C4H16I4N2O2Sn (P21/c): calculated and measured properties

### Volume
| source | value | notes |
|---|---|---|
| r²SCAN+rVV10 | 13.38 Å³/atom | calculated |
| experiment | 13.93 Å³/atom | 296 K, diffraction |